Calculated properties

Q: What does DFT-HSE06 give for chalcopyrite CuAlS2 [I-42d]?
A: The computed band gap is 3.17 eV.
As measured, it has a band gap of 3.5 eV (optical absorption and thermoreflectance).

Task: estimate the DFT-PBEsol result for Ag₄Cl₃Br [#121].
Answer: elastic stiffness c13 37.54 GPa, elastic stiffness c33 40.18 GPa, elastic stiffness c44 4.55 GPa and VRH Poisson's ratio 0.465

Q: What does DFT-HSE06 give for ScZn2 [Fd-3m]?
A: The computed band gap is 0.00 eV.

Q: What does B1WC give for Li₂AgPO₄ [#121]?
A: The computed band gap is 3.64 eV.

Q: What does rVV10 give for Sn₂OBr₂ [#12]?
A: The reciprocal of the direction-averaged inverse hole effective mass is 0.741 mₑ.

Task: estimate the DFT-HSE06 result for YCuSnS₃ [#40].
Answer: computed minimum direct band gap 2.336 eV

Q: What does DFT-HSE06 give for Li₂LaBiTe₄ [#10]?
A: The wavenumber of the lowest-lying optical phonon at the Brillouin zone centre (negative if imaginary) is -31.09 cm^-1.

Q: What does DFT-PBEsol give for YCrO₃ [#167] (remark: not the ground state)?
A: The mean atomic volume is 10.7 A^3/atom.